First-principles data

Calculations on pyrite PtP2 with DFT-PBEsol yield a lowest optical phonon at the zone centre (negative if imaginary) of 126.1 cm⁻¹, a mean electronic relative permittivity of 18.69, a long-wavelength refractive index (mean over directions) of 4.323 and a birefringence (extraordinary less ordinary index) of 0.000.
Calculations on GaAl4As5 (Imm2) with DFT (LDA) yield a lowest optical phonon at the zone centre (negative if imaginary) of 67.66 cm⁻¹, a mean electronic relative permittivity of 10.18 and a long-wavelength refractive index (mean over directions) of 3.191.
With DFT-PBE, we obtain for Pd3Li (Pm-3m) (on the lattice of Pd3Sn) (remark: without LO-TO splitting) a highest zone-center phonon frequency of 275 cm-1.
Calculations on TiO2 (Pca21) (at 6 GPa) with SevenNet-0+D3(BJ) (machine-learned potential) yield an enthalpy relative to the fluorite structure of -125.3 meV/atom.
With DFT-PBEsol, we obtain for Y2Ga3AlN6 (P3m1) (on the lattice of Sc2Ga3AlN6) a hole mass (harmonic mean over directions) of 0.700 m_e.
With DFT-PBE, we obtain for Zr3Mn3Bi2 (R32) (no spin) a density of states within about 0.4 eV of the Fermi level of 1.170 states/eV per atom and an energy relative to the ferromagnetic start of 284.5 meV per Mn atom.
With PET-OMat-S+D3(BJ) (machine-learned potential), we obtain for Zr3SiO8 (P2/m) a volume of 11.6 Å³/atom.
Calculations on GdCo3B2 (P6/mmm) (-1.5% uniaxial strain along [0001]) with DFT-r2SCAN yield a calculated band gap of 0.00 eV.
When SrZrO3 (Pnma) is measured, the bulk modulus is 157 GPa (powder, quoted from McKnight et al. and Knight and Bull). With DFT-PBEsol, we obtain for cubic SrZrO3 (Pm-3m) a bulk modulus of 165 GPa.
Calculations on Cu2CdSnO4 (C2/m) (-1.5% biaxial strain in the (001) plane) with PBE+U+D3(BJ) yield an energy relative to the unstrained cell of 3.898 meV/atom and a mean in-plane stress, positive in tension of -2.857 GPa.
Calculations on CaGe3Se2S2 (P4/mmm) with PET-MAD-S 1.6 (machine-learned potential) yield a formation energy of -0.69 eV/atom.
With DFT-PBEsol, we obtain for Mo5Ni (P-6m2) a density of states within about 0.2 eV of the Fermi level of 1.105 states/eV per atom.